Simulation summary

| compound | space group | system | theory | result | expt. |
|---|---|---|---|---|---|
| Zr3Hf2O10 | R-3m | -3% [0001] uniaxial strain, lateral dimensions fixed | LAK | harmonic mean of the directional hole effective masses 0.720 m₀ | - |
| CuKH2O2 | Amm2 | under 6 GPa pressure | GGA-PBE | cell volume per atom 10.7 Å³/atom | - |
| InAgCl4 | C2/m | (100)-plane biaxial strain: +0.75% | PBE+D3(BJ) | cell volume per atom 25.3 Å³/atom | - |
| MoTaGe2Si2 | Cm | - | PET-OMAD-S (machine-learned potential) | polycrystalline shear modulus in the Voigt-Reuss-Hill approximation 123.3 GPa; VRH-averaged elastic modulus E 298.4 GPa | - |
| Ga3InSe2S2 | P3m1 | (0001)-plane biaxial strain: -1.5% | optB88-vdW | calculated smallest direct gap 0.968 eV | - |
| MgB2Br8 | P-3m1 | under 4 GPa pressure | PBE+D3(BJ) | ρ 4.525 g/cc; average nearest-neighbour interatomic distance 2.055 Å; shortest center-to-vertex distance in the Br coordination polyhedron 1.937 Å; largest Br–ligand distance in the first coordination shell 2.040 Å; volume change -24.47 % | - |
| V3Nb2ZrN6 | P3m1 | +1% [0001] uniaxial strain | PET-OMAD-S (machine-learned potential) | cell volume per atom 9.7 Å³/atom | - |
| Pd3Fe | Fm-3m | - | MACE-MPA-0 (machine-learned potential) | cell volume per atom 15.0 Å³/atom | - |
| CdSnO2 | P21/m | - | r²SCAN+rVV10 | E_form -1.28 eV per atom | - |
| ZnMgO2 | C2/m | under 10 GPa pressure | r²SCAN+D3(BJ)-ATM | calculated smallest direct gap 3.515 eV | ZnMgO2 (alloy, P63mc): band gap 4.5 eV (film) |
| SnZnO2 | P4/nmm | - | PBE+D3(BJ) | ρ 6.048 g/cc; average nearest-neighbour interatomic distance 2.079 Å; lattice parameter along the a axis 3.885 Å; lattice constant c 7.862 Å; average distance from the Zn site to its 4 nearest neighbors 2.021 Å | - |
| NbCoCuO4 | P4122 | - | PBE+U | magnetic moment per atom 0.21 Bohr magnetons per atom | - |
| GeSnO3 | Amm2 | under 5 GPa pressure | GGA-PBE | cell volume per atom 13.2 Å³/atom | - |
| SnPBr | P3m1 | - | PBE+D3(BJ) | electron effective mass 0.34 m₀ | - |
| WGeSi | I4mm | - | GGA-PBE | lattice parameter along the a axis 3.287 Å; lattice constant c 8.083 Å; ρ 10.82 g/cc; average nearest-neighbour interatomic distance 2.649 Å; shortest center-to-vertex distance in the Ge coordination polyhedron 2.647 Å; largest Ge–ligand distance in the first coordination shell 2.710 Å | - |
| La4CuInO8 | C2/m | - | SevenNet-0 (machine-learned potential) | cell volume per atom 15.3 Å³/atom | - |
| Si2CO6 | C222 | under 2.5 GPa pressure | AM05 | calculated smallest direct gap 6.324 eV | - |
| Cu3AgTi4 | Amm2 | biaxially strained by +2% in the (001) plane, cell otherwise fixed | GGA-PBEsol | average nearest-neighbour interatomic distance 2.631 Å; shortest center-to-vertex distance in the Ag coordination polyhedron 2.699 Å; largest Ag–ligand distance in the first coordination shell 2.748 Å | - |
| Zn2SSe | R3m | under 3 GPa pressure | GGA-PBEsol | electron effective mass 0.14 m₀ | - |
| BaGeF6 | R-3m | +2.4% biaxial strain in the (0001) plane | WC | calculated smallest direct gap 5.302 eV | - |
| GaInMn6C2 | P4/mmm | - | GGA-PBE | cell volume per atom 11.7 Å³/atom | - |
| In4GdNa7 | C2221 | - | PBE+U | magnetic moment per atom 0.69 Bohr magnetons per atom | - |
| Mo5Nb | Cmmm | (001)-plane biaxial strain: -1% | PET-MAD-S 1.6 (machine-learned potential) | cell volume per atom 15.9 Å³/atom | - |
| SnZrBa6O2 | P4/mmm | +3% [001] uniaxial strain, lateral dimensions fixed | DFT-LDA | average nearest-neighbour interatomic distance 2.914 Å; shortest center-to-vertex distance in the Ba coordination polyhedron 2.670 Å; largest Ba–ligand distance in the first coordination shell 2.881 Å | - |
| Mo2Se3Te | P3m1 | - | HSE06@PBE | calculated band gap Eg 1.00 eV | Mo2Se3Te (alloy, P63/mmc): optical gap 1.42 eV (1 layer, photoluminescence peak) |
| α-Al2O3 | R-3c | - | HSEsol | calculated smallest direct gap 7.921 eV | band gap 8.7 eV (α, single crystal) |
| SiO2 | P6222 | +1.5% uniaxial strain along [1-100] | non-SCC DFTB (tight binding) | cell volume per atom 13.1 Å³/atom | unstrained SiO2 (P6222): volume 13.23 Å³/atom (diffraction) |
| AlAgCoAs | Pm | (001)-plane biaxial strain: -1.5% | GGA-PBE | lattice parameter along the a axis 6.529 Å; b 2.945 Å; lattice constant c 6.735 Å; ρ 7.237 g/cc; average nearest-neighbour interatomic distance 2.445 Å; shortest center-to-vertex distance in the Ag coordination polyhedron 2.637 Å | - |
| CrNbO4 | Cmmm | spins alternating (110) planes | GGA-PBE | magnetic moment per atom 0.00 Bohr magnetons per atom | - |
| Sr2Si | Fm-3m | same cell size and shape as Ca2Si | HSE | calculated band gap Eg 0.47 eV | - |
| cubic BaZrO3 | Pm-3m | +1% biaxial strain in the (111) plane | optB88-vdW | calculated smallest direct gap 3.264 eV | unstrained BaZrO3 (cubic perovskite, Pm-3m): smallest direct gap 4.86 eV (UV-visible transmittance) |
| MoN | P63/mmc | +1% biaxial strain in the (0001) plane | GGA-PBE | ε⊥ (normal to the (0001) plane) -0.503 % | - |